Computed values

- RbCrTi4O10 (Cm): r2SCAN formation energy -3.04 eV/atom
- tetragonal RbLiS (P4/nmm, tetragonal): PBE volume 24.1 Å³/atom; vs expt.: volume 23.67 Å³/atom (diffraction)
- CeMgF6 (R-3): r2SCAN+U bulk modulus 9 GPa
- orthorhombic LiTaMoO$_{6}$ (P2$_{1}$2$_{1}$2, orthorhombic): HSE06 theoretical least direct gap 4.86 eV
- tetragonal NaMn$_{2}$SbSe (P4mm, tetragonal): r2SCAN density 4.14 g/cm³, energy above competing phases 20 meV/atom, cohesive energy 3.20 eV/atom
- hexagonal CeCuGe (P6$_{3}$/mmc, hexagonal): r2SCAN formation energy -0.70 eV/atom
- TlSn2I5 (I4/mcm): HSE06+D3 formation energy -0.58 eV/atom
- tetragonal Sr$_{2}$NbMoO$_{6}$ (I4/m, tetragonal): r2SCAN density 5.89 g/cm³, energy above competing phases 2 meV/atom, cohesive energy 6.19 eV/atom
- hexagonal VWN$_{2}$ (P6$_{3}$/mmc, hexagonal): r2SCAN shear modulus 220 GPa, Young's modulus 528 GPa
- Mn2Ni6H (P4/mmm): r2SCAN largest atomic moment 3.66 μB, magnetisation 1.39 T, size of the spin polarisation at Fermi level 33 %, lead of parallel spins over the best other order 92 meV per magnetic atom
- rhombohedral NiCrO$_{3}$ (R-3, rhombohedral): r2SCAN volume 9.4 Å³/atom
- LaScIrO6 (C2/m): r2SCAN largest atomic moment 0.99 μB, magnetisation 0.00 T, lead of parallel spins over the best other order -73 meV per magnetic atom
- orthorhombic Pd$_{8}$PtSe (Cmmm, orthorhombic): PBE volume 16.0 Å³/atom
- Rb2LiAlF6 (R3): r2SCAN density 3.24 g/cm³, energy above competing phases 134 meV/atom, cohesive energy 4.52 eV/atom
- tetragonal Na$_{2}$MnNiP$_{2}$ (P4/nmm, tetragonal): r2SCAN density 3.52 g/cm³, energy above competing phases 18 meV/atom, cohesive energy 3.41 eV/atom, states at Fermi level 0.32 per eV per atom
- AgAu3 (Pmmn): r2SCAN net magnetic moment 0.00 μB/atom
- cubic GaMo$_{4}$S$_{8}$ (F-43m, cubic): r2SCAN formation energy -0.93 eV/atom
- monoclinic Rb$_{2}$SbBrCl$_{4}$ (Cm, monoclinic): a fit to the RPA's screening (on r2SCAN's bands) inverse range of the screening 1.21 Å⁻¹
- orthorhombic Ca$_{3}$AlSb$_{3}$ (Pnma, orthorhombic): r2SCAN+rVV10 volume 29.3 Å³/atom
- hexagonal EuZnSn (P6$_{3}$mc, hexagonal): r2SCAN+rVV10 density 7.63 g/cm³, energy above competing phases -48 meV/atom, cohesive energy 3.17 eV/atom, states at Fermi level 0.19 per eV per atom
- orthorhombic RbAs (P2$_{1}$2$_{1}$2$_{1}$, orthorhombic): DD-r2SCANH with spin-orbit coupling excess of the least direct gap over the band gap by DD-r2SCANH 0.00 eV
- tetragonal BaEu$_{2}$PdO$_{5}$ (P4/mbm, tetragonal): r2SCAN density 7.97 g/cm³, energy above competing phases -9 meV/atom, cohesive energy 5.31 eV/atom
- CoI6 (I41/a): r2SCAN+U+rVV10 net magnetic moment 0.00 μB/atom
- monoclinic Cu$_{2}$HgSe$_{2}$ (P2$_{1}$/c, monoclinic): r2SCAN formation energy -0.18 eV/atom